We ran BEEF-vdW on Ni2HfP2 in #139 and found that its theoretical band gap is 0.0 eV.
We ran evGW@r²SCAN on SrO2 in #63 (uniaxial strain ∥ [001]: +2.25%, transverse dimensions constant) and found that its theoretical band gap is 6.4 eV.
We ran HSE06 hybrid DFT on ZnCd2BeSe4 in #160 (at the lattice parameters of BeCd2ZnS4) and found that its theoretical band gap is 2.2 eV.
We ran HSE06 hybrid DFT on Al2ScCu3O6 in #12 and found that its theoretical band gap is 3.6 eV.
When ZrSr2Ba4O8 in #139 is calculated with DD-RSH-CAM+SOC, the theoretical band gap is 5.5 eV.
When InGaSe2 in Pmn21 (on the lattice of InGaS2) is calculated with HSE06 hybrid DFT, the theoretical band gap is 1.2 eV.
When ordered Ge0.125Si0.875 in #115 ((001) in-plane biaxial strain of +1.5%) is calculated with MGGAC, the theoretical band gap is 0.9 eV.
We ran r2SCAN meta-GGA on YKO2 in #194 and found that its theoretical band gap is 4.7 eV.
When WCu5 in Cmmm is calculated with DFT (PBEsol), the theoretical band gap is 0.0 eV.
We ran AM05 on PbCa4Te5 in #139 and found that its theoretical band gap is 1.3 eV.
When SrLi4Sb2 in #166 ([1-100], [0001] shear strain component = +3%) is calculated with DFT-LDA, the theoretical band gap is 0.5 eV.
When CuAlN in #129 (under an applied pressure of 12 GPa) is calculated with HSE06 hybrid DFT, the theoretical band gap is 0.0 eV.
When Ga2CdS3Se in #1 is calculated with AM05, the theoretical band gap is 1.9 eV.
We ran HSE06 hybrid DFT on BaSrNI in #164 and found that its theoretical band gap is 2.0 eV.
We ran HSE06 hybrid DFT on ordered Ge0.5Si3.5C in #160 ((0001) biaxial strain, ε∥ = -3%, ε⊥ = 0) and found that its theoretical band gap is 0.0 eV.
When ordered Mg0.75Hg0.25S0.5Se0.25Te0.25 in #8 is calculated with HSE06 hybrid DFT, the theoretical band gap is 1.6 eV.
We ran HSE06 hybrid DFT on BiSr2Br2 in #139 and found that its theoretical band gap is 0.0 eV.
When NaHClBr in #8 ((100) biaxial strain, ε∥ = +1.5%, ε⊥ = 0) is calculated with r²SCAN+D3(BJ), the theoretical band gap is 5.2 eV.
We ran HSEsol on InS in #160 ((0001) in-plane biaxial strain of -3.6%) and found that its theoretical band gap is 2.3 eV. Measurements on unstrained InS (orthorhombic, Pnnm) find a band gap of 2.11 eV (single crystal, 10 K, optical absorption).
When MgGeP2 in #115 (uniaxial strain ∥ [100]: -1.5%, transverse dimensions constant) is calculated with HSE03, the theoretical band gap is 0.8 eV. When unstrained MgGeP2 (sphalerite, F-43m) is measured, the band gap is 2.0 eV.
When SbCrO3 in #161 is calculated with HISS (remark: doubtful), the theoretical band gap is 4.8 eV.
When TaLaBa2O6 in #148 ((0001) in-plane biaxial strain of -1%) is calculated with DFT (PBEsol), the theoretical band gap is 3.8 eV.
We ran HSE03 on GaAgFr2F6 in #225 ((111) in-plane biaxial strain of -1.5%) and found that its theoretical band gap is 4.6 eV.
When ordered Sc0.5Al0.5N in #115 (under an applied pressure of 3 GPa) is calculated with DFT-LDA, the theoretical band gap is 2.0 eV.
We ran DFT-LDA on ordered GeBiTe1.5Se1.5 in #8 and found that its theoretical band gap is 0.0 eV.
We ran DFT (PBEsol) on SiO2 in #5 and found that its theoretical band gap is 5.8 eV. When SiO2 (P3121) is measured, the band gap is 8.6 eV (XPS valence edge plus core-level electron energy loss onset).
When Ta2BaAs2O11 in #166 ((11-20) in-plane biaxial strain of -1.2%) is calculated with CAM-B3LYP, the theoretical band gap is 7.6 eV.
We ran HSE06 hybrid DFT on NiSiO3 in #148 and found that its theoretical band gap is 5.1 eV.
We ran HSE06 hybrid DFT on YAl2CNO in R-3m and found that its theoretical band gap is 1.0 eV.
We ran N12-SX on RaNa4P2 in #166 (uniaxial strain ∥ [1-100]: -3%, transverse dimensions constant) and found that its theoretical band gap is 1.5 eV.
When W2Ru2CN in Imm2 (on the lattice of Ti2Ru2CN) is calculated with HSE12s+SOC, the theoretical band gap is 0.0 eV.
When Mo2Nb in #63 (under an applied pressure of 2 GPa) is calculated with HSE06 hybrid DFT, the theoretical band gap is 0.0 eV.